We ran r²SCAN on the (100) surface of SrMg6La5 [Immm] (8.3 Å film) and found that its specific surface energy is 0.77 J/m².
We ran GGA-PBEsol on Cu2RuPtZn [C2] and found that its mean density of states in a window of roughly ±0.4 eV centred on E$_{F}$ is 0.866 states/eV per atom, its isotropic shear modulus μ (Hill approximation) is 61.36 GPa, its E$_{VRH}$ is 167.5 GPa, its frequency of the highest optical mode at Γ in the computed cell is 241.2 cm⁻¹, its mixing energy relative to Cu$_{3}$PtZn and Ru$_{3}$PtZn in the C2/c structure is 136.0 meV per atom and its Poisson's ratio from the Hill-averaged bulk and shear moduli is 0.365.
When Sr2ZrSnO6 [P21/c] is calculated with rigid-ion Morse (force field), the bulk elastic modulus is 152 GPa.
We ran r2SCAN+D3(BJ) on Al5PAsSb3 [Imm2] and found that its average electron effective mass is 0.40 mₑ.
We ran PET-OMat-S (machine-learned potential) on Ga$_{6}$N$_{2}$As$_{3}$Sb [Pmm2] and found that its isotropic shear modulus μ (Hill approximation) is 43.47 GPa, its E$_{VRH}$ is 108.5 GPa, its frequency of the highest optical mode at Γ in the computed cell is 553.1 cm⁻¹, its Poisson's ratio from the Hill-averaged bulk and shear moduli is 0.248, its longitudinal wave velocity of the polycrystalline aggregate is 4.846 km/s and its transverse wave speed c$_{T}$ in a polycrystalline solid is 2.804 km/s.
We ran r²SCAN on LiGeBiTe$_{3}$ [P3m1] and found that its average electron effective mass is 0.25 mₑ.
When NbInO$_{4}$ [C2] is calculated with r²SCAN, the average electron effective mass is 2.92 mₑ.
We ran HSE06+D3(BJ) on a zinc-for-sulfur substitution (site 2 of 3) in HfS$_{3}$ [P2$_{1}$/m] (1 in 24) and found that its computed widest DOS gap near the Fermi level E$_{F}$ is 0.760 eV and its computed energy gap between occupied and unoccupied states is 0.707 eV. Experimentally, undoped HfS3 (monoclinic P2_1/m, P21/m) has a band gap of 2.45 eV (single crystal, UV-VIS absorption).
We ran HSE on a (10$\bar{1}$0) slab of Zn$_{3}$Ag$_{3}$Mg [P6$_{3}$/m] (13.0 Å film) and found that its E$_{vac}$ − E$_{F}$ is 4.46 eV.
When Mn5Si3-type Y$_{5}$Si$_{3}$ is calculated with r²SCAN, the mean density of states in a window of roughly ±0.4 eV centred on E$_{F}$ is 0.562 states/eV per atom.
When Co substituting for Pd (next to 7 In, 6 Pd and 1 Zn) in Pd6ZnIn5 [C2/m] (1 in 12) is calculated with HSE (remark: doubtful), the net spin magnetisation per cell is 1.956 μB.
We ran HSE on WPt5Zn4 [P4/mmm] and found that its mean density of states in a window of roughly ±0.2 eV centred on E$_{F}$ is 0.255 states/eV per atom.
We ran r²SCAN on Pd$_{2}$GdSi$_{3}$ [P6/mmm] and found that its formation energy from the elements is -0.59 eV/atom.
We ran HSE on a (001) slab of Pd$_{4}$SrSi$_{2}$ [P4$_{2}$/mnm] (3.8 Å film) (remark: doubtful) and found that its mean density of states in a window of roughly ±0.2 eV centred on E$_{F}$ is 0.486 states/eV per atom.
We ran r2SCAN+rVV10 on the (100) surface of Co2WSi2 [I4/mmm] (3.5 Å film) and found that its specific surface energy is 2.53 J/m².
When a neutral aluminum-site vacancy (12-fold site) in Al$_{8}$Fe$_{4}$Lu [I4/mmm] (26-atom cell) is calculated with optB88-vdW, the mean density of states in a window of roughly ±0.4 eV centred on E$_{F}$ is 0.642 states/eV per atom, the spin polarization ratio near the Fermi energy is -23.90 %, the net spin magnetisation per cell is 10.36 μB and the highest spin magnetic moment among all atomic sites is 1.435 μB.
We ran GGA-PBEsol on a neutral zinc-site vacancy in Al$_{2}$ZnNi$_{5}$ [Cmmm] (32-atom cell) and found that its mean density of states in a window of roughly ±0.4 eV centred on E$_{F}$ is 0.642 states/eV per atom.
When a (001) slab of CoFe$_{6}$ [I4/mmm] (9.8 Å film) is calculated with PBEsol+SOC, the net spin moment is 2.51 μB/atom.
When a neutral oxygen-site vacancy (2-fold site) in hexagonal LiKSO$_{4}$ (42-atom cell, from the pure elements) is calculated with GGA-PBEsol, the E$_{form}$ is 3.17 eV.
We ran HSE on a neutral cadmium antisite on the mercury site in HgCd$_{2}$Mg$_{3}$Te$_{6}$ [P3m1] (48-atom cell) and found that its computed widest DOS gap near the Fermi level E$_{F}$ is 1.521 eV and its computed energy gap between occupied and unoccupied states is 1.521 eV.
When ordered ZnSe$_{0.2}$Te$_{0.8}$ [I$\bar{4}$m2] is calculated with HSE, the a is 4.290 angstrom, the cell parameter along the c axis is 30.20 angstrom, the mass density is 5.475 g cm⁻³, the mean nearest-neighbour distance is 2.612 angstrom and the closest atom–atom distance is 2.526 angstrom.
We ran optB88-vdW on CuPdLaCa [Pm] and found that its volume is 24.0 Å³/atom.
When InGe [P4/mmm] is calculated with GGA-PBEsol, the mean density of states in a window of roughly ±0.4 eV centred on E$_{F}$ is 0.470 states/eV per atom.
We ran vdW-DF-cx on a (110) film of IrMo (about 10 Å thick ({100} on the underlying cubic axes), with Co for the outermost Ir) and found that its E$_{vac}$ − E$_{F}$ is 4.36 eV.